{"formula": "AgBaAs", "sg": "P63/mmc, #194", "xc": "PBE+D3(BJ)", "calculated band gap [eV]": 0.00}
{"formula": "ordered Ta0.5Nb0.5P", "sg": "P1, #1", "xc": "SCAN", "calculated band gap [eV]": 0.00}
{"formula": "hexagonal MnCoGe", "sg": "P63/mmc", "case": "+2.4% biaxial strain in the (0001) plane", "xc": "DFT (PBE)", "lattice constant a [Å]": 4.178, "lattice constant c [Å]": 5.064, "density [g/cm³]": 8.091, "mean distance to the nearest neighbour [Å]": 2.452, "shortest distance from Mn to its first shell of neighbours [Å]": 2.532, "longest distance from Mn to its first shell of neighbours [Å]": 2.724, "experiment": "unstrained MnCoGe (P63/mmc): a = 4.067, c = 5.284 Å (neutron diffraction)"}
{"formula": "Si2CGe", "sg": "R3m", "case": "+3% biaxial strain in the (0001) plane", "xc": "GFN1-xTB (tight binding)", "volume [Å³ per atom]": 18.4}
{"formula": "Ag2I3", "sg": "R-3c, #167", "case": "at 1.5 GPa", "xc": "GFN1-xTB (tight binding)", "density of states within about 0.2 eV of the Fermi level [states/eV per atom]": 0.973}
{"formula": "ordered Mg0.5Zn0.5O", "sg": "R3m, #160", "case": "biaxial ε∥ = -1.6%, (0001) plane", "xc": "PET-MAD-S 1.6 (machine-learned potential)", "volume [Å³ per atom]": 11.6}
{"formula": "Ge2Si3C5", "sg": "P3m1", "xc": "optB88-vdW", "volume [Å³ per atom]": 11.2}
{"formula": "ordered W0.75Mo0.25S1.5Se0.5", "sg": "P3m1, #156", "case": "uniaxial [11-20] strain of +3%", "xc": "optB88-vdW", "volume [Å³ per atom]": 19.4}
{"formula": "NbVP2", "sg": "Imm2", "case": "-4.5% biaxial strain in the (001) plane, other dimensions held", "xc": "DFT (LDA)", "density of states within about 0.2 eV of the Fermi level [states/eV per atom]": 0.275, "mean Fermi velocity [10⁵ m/s]": 2.833}
{"formula": "AlGaIn4P6", "sg": "Cm, #8", "case": "uniaxial [100] strain of -1.5%", "xc": "DFT (r2SCAN)", "hole mass (harmonic mean over directions) [m_e]": 0.228}
{"formula": "Li2TaNbO6", "sg": "C2", "case": "+1.2% uniaxial strain along [010]", "xc": "DFT (PBEsol)", "electron effective mass [electron masses]": 1.89}
{"formula": "9R-barium metagermanate", "xc": "MACE-MPA-0 (machine-learned potential)", "remark": "without LO-TO splitting", "highest zone-center phonon [cm⁻¹]": 638}
{"formula": "Ni2FeMn", "sg": "P4/mmm, #123", "xc": "DFT (PBE)", "magnetic moment [μB per atom]": 1.53}
{"formula": "TaTiCSi", "sg": "R3m, #160", "case": "at 4.5 GPa", "xc": "DFT (PBE)", "lattice constant a [Å]": 3.053, "lattice constant c [Å]": 19.82, "density [g/cm³]": 8.374, "mean distance to the nearest neighbour [Å]": 2.274, "shortest distance from Si to its first shell of neighbours [Å]": 2.733, "longest distance from Si to its first shell of neighbours [Å]": 3.053}
{"formula": "TaAsI", "sg": "P3m1, #156", "xc": "PBE+D3(BJ)", "lattice constant a [Å]": 3.587, "lattice constant c [Å]": 6.296, "density [g/cm³]": 9.061, "mean distance to the nearest neighbour [Å]": 2.676}
{"formula": "ZrSSe", "case": "sheet", "xc": "hybrid DFT (HSE06)", "ionization energy [eV]": 6.26}
{"formula": "ordered Cd0.5Hg0.5Te", "sg": "P3m1, #156", "case": "at 4 GPa", "xc": "Stillinger-Weber (force field)", "remark": "without LO-TO splitting", "highest zone-center phonon [cm⁻¹]": 213}
{"formula": "TiBrCl", "sg": "Fddd, #70", "xc": "DFT (LDA)", "remark": "doubtful: it includes the strain energy of another functional's geometry", "energy relative to the P4/nmm order [meV/atom]": -1.367}
{"formula": "ordered Si0.75Ge0.25O2", "sg": "C2, #5", "xc": "rigid-ion Morse (force field)", "volume [Å³ per atom]": 14.5}
{"formula": "AlGa2BN4", "sg": "Pmm2, #25", "xc": "MACE-MPA-0+D3(BJ) (machine-learned potential)", "lowest optical phonon at the zone centre (negative if imaginary) [cm⁻¹]": -256.0}
{"formula": "In3P2As", "sg": "P3m1, #156", "case": "biaxial ε∥ = -0.75%, (0001) plane", "xc": "HSE06@PBE", "calculated smallest direct gap [eV]": 1.080}
{"formula": "ordered HfSn0.5Si0.5O4", "sg": "I-4m2, #119", "case": "biaxial ε∥ = -1.5%, (110) plane", "xc": "DFT (r2SCAN)", "strain normal to the (110) plane [%]": 1.837}
{"formula": "SiGeC2", "sg": "P-6m2", "case": "-0.75% biaxial strain in the (10-10) plane", "xc": "hybrid DFT (HSE06)", "calculated smallest direct gap [eV]": 2.140}
{"formula": "ordered Ba0.5Ca0.5AgSi", "sg": "Pmm2, #25", "xc": "DFT (PBEsol)", "density of states within about 0.2 eV of the Fermi level [states/eV per atom]": 0.618}